Simulation summary

In6GaP4As3 (space group R3m) was studied in r2SCAN+D3(BJ)-ATM, where its directionally averaged hole effective mass (harmonic mean) equals 0.120 m₀.
Ir2Ni (space group P-3m1) (-1% uniaxial strain along [11-20]) was studied in HISS, where its cell volume per atom equals 13.3 Å^3/atom.
Within GGA-PBEsol, Mo2Sn3Sb (space group Fmm2) is found to have a compression modulus of 133 GPa.
NiPtF6 (space group R-3) (+0.75% biaxial strain in the (10-10) plane) was studied in PBEsol+U, where its max. atomic spin moment m_s equals 1.795 μ_B.
Within r2SCAN meta-GGA, barium selenate (space group I41/amd) (on the lattice of SrSeO4) is found to have an average nearest-neighbour interatomic distance of 1.779 Å and a Ba-site bond length averaged over the 8 nearest neighbours of 2.611 Å.
Within PBEsol+DMFT, Ti4N (space group Pm-3m) (on the lattice of Zr4N) is found to have a largest long-lived d-shell local moment in the paramagnetic state of 0.708 μ_B, a max. d-shell μ_inst of 1.815 μ_B and a mass enhancement m*/m of 1.497.
SrHgAsI (space group R-3m) was studied in rVV10 (remark: without LO-TO splitting), where its highest Γ-point phonon frequency equals 156 cm^-1.
ZrSn2S5Se (space group P3m1) (+1.6% biaxial strain in the (0001) plane) was studied in SCAN+rVV10, where its theoretical minimum direct band gap equals 1.577 eV.
Within GGA-PBEsol, Co4Ga3Ge (space group P4/mmm) (+1% uniaxial strain along [110]) is found to have a magnetic moment of 0.19 μ_B/atom.
RuRh3 (space group I4/mmm) was studied in GGA-PBEsol, where its compression modulus equals 309 GPa.
Within r2SCAN meta-GGA, cesium tetrafluoroarsenite (space group C2) is found to have a theoretical band gap of 5.23 eV.
Within PET-OMat-S (machine-learned potential), Rb2AuCl (space group Fm-3m) is found to have a formation energy per atom of -1.12 eV/atom.
Within r2SCAN+rVV10, NiPtAl2 (space group P4/mmm) is found to have a theoretical band gap of 0.00 eV.
ordered NbAs0.5P0.5 (space group R3m) was studied in MACE-MPA-0 (machine-learned potential), where its formation energy per atom equals -0.71 eV/atom.
Within SCAN+rVV10, RbMgP (space group P4/nmm) is found to have a formation energy per atom of -0.79 eV/atom.
Within r2SCAN meta-GGA, monoclinic bismuth sesquioxide is found to have a unit-cell edge length a of 5.868 Å, a b of 8.224 Å, a cell parameter along the c axis of 7.515 Å, a mass per unit volume of 9.266 g/cm^3, an average nearest-neighbour interatomic distance of 2.151 Å and a β angle of the conventional unit cell of 112.9 deg. Measurements on it find a = 5.849, b = 8.166, c = 7.51 Å (monoclinic alpha, P21/c setting, on the paper's own axes) and a density of 9.371 g/cm³ (α (bismite), 298 K, X-ray density).
Within r2SCAN meta-GGA, LiSr2AuO4 (space group P4/mmm) (remark: without LO-TO splitting) is found to have a highest Γ-point phonon frequency of 629 cm^-1.
Zr2MoRh (space group P4/mmm) was studied in GGA-PBEsol, where its orientationally averaged ρλ figure of merit equals 10.06 10⁻¹⁶ Ω m², its ab-plane ρ × λ equals 9.433 10⁻¹⁶ Ω m², its ρλ along the c-axis equals 11.58 10⁻¹⁶ Ω m², its ν (Hill average) equals 0.368, its polycrystalline P-wave velocity equals 5.156 km/s and its polycrystalline transverse sound velocity equals 2.357 km/s.
Within GGA-PBEsol, LaCo2Sn2B (space group P4/mmm) (remark: doubtful: it relaxed to a cell whose proportions differ from the given one's by over 8%) is found to have a compression modulus of 123 GPa.
SrPtWO6 (space group P312) was studied in DFT-LDA, where its theoretical band gap equals 1.79 eV.
Within GGA-PBEsol, In3GaN3Sb (space group Pm) (remark: without LO-TO splitting) is found to have a highest Γ-point phonon frequency of 634 cm^-1.
Fe3Ga (space group Immm) (+2% uniaxial strain along [010]) was studied in r2SCAN meta-GGA, where its unit-cell edge length a equals 3.015 Å, its b equals 4.106 Å, its cell parameter along the c axis equals 7.970 Å, its mass per unit volume equals 7.985 g/cm^3, its average nearest-neighbour interatomic distance equals 2.474 Å and its minimum first-shell distance around Fe equals 2.449 Å.
Within PET-OMAD-S (machine-learned potential), CaMg2NBi (space group P4/mmm) is found to have a compression modulus of 71 GPa.
YSn2N3 (space group P-3m1) was studied in HSE06 hybrid DFT, where its elastic stiffness c44 equals 37.09 GPa, its ν (Hill average) equals 0.381, its polycrystalline P-wave velocity equals 5.420 km/s, its polycrystalline transverse sound velocity equals 2.380 km/s and its Debye characteristic temperature from elastic data equals 330.0 K.